Within PBE, a Mg(Na) center in NaLiTa2O6 (sodium lithium tantalum oxide) (R3) (1 in 4) is found to have a calculated widest gap near the Fermi level of 3.280 eV and a calculated gap between filled and empty levels of 0.000 eV.
A Br(Se) center in HfZr2S5Se (P3m1) (1 in 4) was studied in HSE06, where its calculated widest gap near the Fermi level equals 1.056 eV and its calculated gap between filled and empty levels equals 0.000 eV.
A neutral Ca vacancy in Ca2NBr (R-3m) (under +2.25% of biaxial strain in the (0001) plane (on the ordered crystal's own axes), 28-atom cell) was studied in LDA, where its calculated widest gap near the Fermi level equals 2.456 eV and its calculated gap between filled and empty levels equals 0.148 eV.
An In(Sn) center (site 2 of 2) in PbSn2C3 (lead tin carbide) (P3m1) (1 in 8) was studied in HSE03, where its calculated widest gap near the Fermi level equals 0.527 eV and its calculated gap between filled and empty levels equals 0.000 eV.
Within PBE, an As(O) center in Si2N2O (Cmc2_1) (1 in 6) is found to have a calculated widest gap near the Fermi level of 2.829 eV and a calculated gap between filled and empty levels of 0.837 eV.
Within B3LYP, a C(N) center in spinel Ge3N4 (12.5% C) (remark: doubtful: the moment doesn't fit the electron count, so bands are partly filled on this k-mesh) is found to have a calculated widest gap near the Fermi level of 1.331 eV, a calculated gap between filled and empty levels of 0.000 eV, a net spin moment of the cell of 0.848 μB and a largest spin moment on one atom of 0.269 μB.
Within r2SCAN, an O(N) center (next to 6 Sc) in YSc4N5 (yttrium scandium nitride) (C2/m) (1 in 15) is found to have a calculated widest gap near the Fermi level of 0.572 eV and a calculated gap between filled and empty levels of 0.000 eV.
Na2PdC2 (sodium palladium carbide) (P-3m1) was studied in r²SCANh, where its calculated widest gap near the Fermi level equals 1.531 eV and its calculated gap between filled and empty levels equals 1.531 eV. In the lab, Na2PdC2 (P-3m1) shows a smallest direct gap of 2.09 eV (powder, diffuse reflectance).